Q: What does r2SCAN give for orthorhombic Ti3Nb2VN6 [Pmm2, no. 25]?
A: The lattice constant a is 3.014 Å, the lattice constant b is 4.277 Å and the lattice constant c is 9.109 Å.

Task: estimate the HSE06 result for a Mn dopant on a Ge site in phenacite-type trigermanium tetranitride (on 1 of 18 sublattice sites).
Answer: lattice constant a 8.032 Å, lattice constant c 3.076 Å, mean distance from the doped site to its 4 nearest neighbours 1.847 Å and change in volume per atom 0.134 %

Q: What does r2SCAN give for tetragonal La2RhNiB2N2 [P-4m2, no. 115]?
A: The lattice constant a is 3.774 Å and the lattice constant c is 7.565 Å.

Task: estimate the r2SCAN result for tetragonal IrRh3 [I4/mmm, no. 139].
Answer: lattice constant a 3.809 Å and lattice constant c 7.624 Å

Task: estimate the r2SCAN result for SnGe4C [Cm].
Answer: lattice constant a 12.81 Å, lattice constant b 3.825 Å, lattice constant c 5.489 Å and β of the conventional cell 114.8 °

Q: What does r2SCAN give for a Si dopant on a B site (next to 3 As and 1 P) in trigonal In3B3P5As [P3m1, no. 156] (on 1 of 9 sublattice sites)?
A: The lattice constant a is 3.735 Å, the lattice constant c is 18.96 Å, the mean distance from the doped site to its 4 nearest neighbours is 2.431 Å and the change in volume per atom is 2.578 %.

Task: estimate the r2SCAN result for an Al dopant on a Zn site (site 6 of 8) in monoclinic ordered ZnS0.625Te0.375 [Cm, no. 8] (dopant: Al, 6.25%).
Answer: lattice constant a 27.08 Å, lattice constant b 4.063 Å, lattice constant c 6.902 Å, mean distance from the doped site to its 4 nearest neighbours 2.427 Å and change in volume per atom 0.856 %

Task: estimate the r2SCAN+D3(BJ) result for monoclinic ordered WSe1.5Te0.5 [P2/m, no. 10].
Answer: lattice constant a 5.799 Å, lattice constant b 3.355 Å, lattice constant c 13.43 Å, density 9.304 g/cm³, mean distance to the nearest neighbour 2.558 Å and β of the conventional cell 90.99 °

Task: estimate the r2SCAN result for monoclinic TlAuI6 [C2/m, no. 12].
Answer: lattice constant a 17.04 Å, lattice constant b 4.710 Å, lattice constant c 9.853 Å, density 5.681 g/cm³, mean distance to the nearest neighbour 2.848 Å and β of the conventional cell 120.8 °

Task: estimate the PBEsol result for Sc3CoPd2 [P4/mmm].
Answer: lattice constant a 3.162 Å and lattice constant c 9.885 Å

Task: estimate the r2SCAN result for a Fe dopant on a Cu site (5-fold site) in mcbirneyite (copper(II) orthovanadate) (on 1 of 6 sublattice sites).
Answer: lattice constant a 5.153 Å, lattice constant b 5.317 Å, lattice constant c 6.561 Å, mean distance from the doped site to its 5 nearest neighbours 1.963 Å and change in volume per atom 0.041 %

Task: estimate the PBEsol result for tetragonal Co3NiCu3 [I4mm, no. 107].
Answer: lattice constant a 2.480 Å, lattice constant c 24.57 Å, density 9.368 g/cm³, mean distance to the nearest neighbour 2.430 Å and shortest distance between two atoms 2.378 Å

Q: What does PBEsol give for a Ti dopant on a Mn site (14-fold site) in tetragonal Mn3Au4 [I4/mmm, no. 139] (on 1 of 15 sublattice sites) (remark: not the ground state)?
A: The lattice constant a is 3.318 Å, the lattice constant c is 20.02 Å, the mean distance from the doped site to its 14 nearest neighbours is 2.937 Å and the change in volume per atom is 0.519 %.

Task: estimate the HSE06 result for orthorhombic HfGeSi2O8 [Immm, no. 71].
Answer: lattice constant a 5.749 Å, lattice constant b 6.144 Å and lattice constant c 6.352 Å

Q: What does r2SCAN+D3(BJ) give for Te substituting for S (site 2 of 2) in TaS2 [R-3m] (1 in 16)?
A: The lattice constant a is 3.379 Å, the lattice constant c is 36.85 Å, the mean distance from the doped site to its 3 nearest neighbours is 2.776 Å and the change in volume per atom is 3.300 %.

Q: What does r2SCAN give for orthorhombic IrCo6Ni5 [Immm, no. 71]?
A: The lattice constant a is 3.559 Å, the lattice constant b is 7.243 Å, the lattice constant c is 10.28 Å, the density is 10.51 g/cm³, the mean distance to the nearest neighbour is 2.439 Å and the shortest distance between two atoms is 2.418 Å.

Task: estimate the r2SCAN result for a Sb dopant on an Ir site in A15 V3Ir [Pm-3n, no. 223] (on 1 of 8 sublattice sites).
Answer: lattice constant a 4.776 Å, mean distance from the doped site to its 12 nearest neighbours 2.724 Å and change in volume per atom 1.246 %

Task: estimate the r2SCAN result for Ta3Nb5P8 [Amm2].
Answer: lattice constant a 3.334 Å, lattice constant b 6.664 Å and lattice constant c 22.88 Å

Q: What does r2SCAN give for a Sn dopant on an In site in trigonal La3RhIn3Si2 [P31m, no. 157] (on 1 of 9 sublattice sites)?
A: The lattice constant a is 7.474 Å, the lattice constant c is 4.498 Å, the mean distance from the doped site to its 12 nearest neighbours is 3.215 Å and the change in volume per atom is -0.040 %.

Task: estimate the r2SCAN result for an Al dopant on a Ga site (13-fold site) in rhombohedral BaPtPd2Ga4 [R-3m, no. 166] (on 1 of 16 sublattice sites).
Answer: lattice constant a 4.301 Å, lattice constant c 29.47 Å, mean distance from the doped site to its 13 nearest neighbours 2.827 Å and change in volume per atom -0.054 %

Q: What does r2SCAN give for P substituting for Te in MoCu3Te4 [P-43m] (1 in 16)?
A: The lattice constant a is 5.867 Å, the mean distance from the doped site to its 4 nearest neighbours is 2.286 Å and the change in volume per atom is -1.311 %.

Task: estimate the r2SCAN result for a Nb dopant on a Ti site (site 2 of 2) in tetragonal ordered TiFeRhGa0.5Al0.5 [P-4m2, no. 115] (on 1 of 8 sublattice sites).
Answer: lattice constant a 4.202 Å, lattice constant c 5.941 Å, mean distance from the doped site to its 8 nearest neighbours 2.579 Å and change in volume per atom 0.855 %

Task: estimate the r2SCAN result for substitutional Re (11-fold site) in hexagonal titanium [P6/mmm, no. 191] (on 1 of 36 sublattice sites).
Answer: lattice constant a 4.555 Å, lattice constant c 2.840 Å, mean distance from the doped site to its 11 nearest neighbours 2.850 Å and change in volume per atom -0.025 %

Q: What does r2SCAN give for cubic V6PtAl [Pm-3, no. 200]?
A: The lattice constant a is 4.777 Å.

Q: What does r2SCAN+rVV10 give for Mo2S3Te [Pmc21]?
A: The lattice constant a is 3.261 Å, the lattice constant b is 5.616 Å and the lattice constant c is 13.15 Å.

Q: What does PBEsol give for orthorhombic Na2PdSe2 [Cmc21, no. 36]?
A: The lattice constant a is 3.694 Å, the lattice constant b is 10.69 Å, the lattice constant c is 11.24 Å, the density is 4.644 g/cm³, the mean distance to the nearest neighbour is 2.660 Å and the shortest distance between two atoms is 2.463 Å.

Q: What does r2SCAN give for Ag2GeS3 [Cmc21]?
A: The lattice constant a is 11.82 Å, the lattice constant b is 7.039 Å and the lattice constant c is 6.450 Å.
Experiment gives it a = 11.79, b = 7.075, c = 6.342 Å (powder XRD refinement, on the paper's own axes).

Task: estimate the r2SCAN result for a Ge dopant on a Ti site in NiAs-type titanium(II) selenide (on 1 of 18 sublattice sites).
Answer: lattice constant a 3.473 Å, lattice constant c 6.731 Å, mean distance from the doped site to its 6 nearest neighbours 2.700 Å and change in volume per atom 2.474 %

Task: estimate the PBEsol result for tetragonal TaRuPd2 [P4/mmm, no. 123].
Answer: lattice constant a 3.812 Å and lattice constant c 4.035 Å

Q: What does PBEsol give for a Bi dopant on a Sn site (site 1 of 3) in monoclinic Sn3Sb4 [C2/m, no. 12] (on 1 of 18 sublattice sites)?
A: The lattice constant a is 7.514 Å, the lattice constant b is 4.320 Å, the lattice constant c is 25.00 Å, the mean distance from the doped site to its 6 nearest neighbours is 3.138 Å and the change in volume per atom is 0.319 %.

Task: estimate the r2SCAN result for Si substituting for In in InGaF6 [R-3] (1 in 4).
Answer: lattice constant a 5.094 Å, lattice constant c 13.73 Å, mean distance from the doped site to its 6 nearest neighbours 1.713 Å and change in volume per atom -0.976 %

Q: What does r2SCAN give for a Pt dopant on a Pd site in trigonal Pd2In3 [P-3m1, no. 164] (on 1 of 12 sublattice sites)?
A: The lattice constant a is 4.549 Å, the lattice constant c is 5.573 Å, the mean distance from the doped site to its 11 nearest neighbours is 2.900 Å and the change in volume per atom is 0.036 %.